Within rev-vdW-DF2, germanium(IV) sulfide [P6_3/mmc] is found to have an atomic volume of 18.6 A^3/atom. Experimentally, GeS2 (I-42d) has a volume of 22.88 Å³/atom (diffraction).

the Rh-Al compound RhAl5 [P4/mmm] was studied in PBEsol, where its atomic volume equals 15.3 A^3/atom.

Within r2SCAN, KCdSbBr5Cl [P1] is found to have a calculated band gap Eg of 3.30 eV.

LaMnSbO6 [P312] (biaxially strained by -3% in the (10-10) plane, cell otherwise fixed) was studied in B3PW91, where its maximum site-projected spin moment equals 2.844 μB.

InGa2N2As [Imm2] was studied in r2SCAN, where its density of electronic states g(E) within roughly 0.2 eV on either side of the Fermi level equals 0.103 states/eV per atom.

Within PET-OMAD-S (machine-learned potential), Mg2NiAu [Fm-3m] is found to have an atomic volume of 15.4 A^3/atom.

L12 tantalum trialuminide was studied in LAK, where its E_f equals -0.19 eV atom⁻¹. As measured, TaAl3 (I4/mmm) has a formation enthalpy of -95.3 kJ/mol (298 K, Knudsen effusion mass spectrometry).

Within r²SCANh, ferroelectric orthorhombic hafnium dioxide is found to have a calculated direct band gap of 6.014 eV. Experiment gives HfO2 (monoclinic, P21/c) a smallest direct gap of 5.61 eV (powder, 300 K, diffuse reflectance).